DFT results

[r2SCAN] HfMnGe (Pnma): shear elastic modulus = 88 GPa, Young's modulus (Y) = 216 GPa
[r2SCAN] As1 Sc2 Si1(111) (Cmcm): surface energy per unit area = 0.95 J m⁻²
[PBEsol] Ge3 Pr3 Sm2 (P6₃/mcm) (remark: 4f moments left out): net spin moment = 0.00 μB/atom
[r2SCAN] C2 W1 Zr1 (P6₃/mmc): K0 = 311 GPa
[r²SCAN+rVV10] B8 Sn2 Ti5 (P3̄m1): mean atomic volume = 10.9 A^3/atom
[r²SCAN+rVV10] InVO4 (Cmcm): mean atomic volume = 13.3 A^3/atom; vs experiment: volume = 13.53 Å³/atom (diffraction)
[r²SCAN+D4] Bi2 O3 (C2/m): shear elastic modulus = 26 GPa, Young's modulus (Y) = 69 GPa; vs experiment: Bi2 O3 (β (tetragonal)): Young's modulus = 90 GPa (490 nm film on fused quartz, (021) oriented, nanoindentation)
[HSE06] Hf2 N2 Te1 (Immm): computed lowest direct bandgap = 1.64 eV
[r2SCAN] Ga1 La3 O1(310) (Pm3̄m): surface energy per unit area = 0.95 J m⁻²
[PBEsol] half-Heusler TaCoSn(331), spin-paired calculation (remark: may be polar): surface energy per unit area = 2.57 J m⁻²
[r2SCAN] Zn3BN3 (P63/mmc): net spin moment = 0.00 μB/atom
[r2SCAN] Ru16Si16H (I4/mmm), no spin: ρ_calc = 8.58 g/cm^3, atomization energy per atom = 5.95 eV atom⁻¹, electronic density of states at the Fermi level N(EF) = 0.126 per eV per atom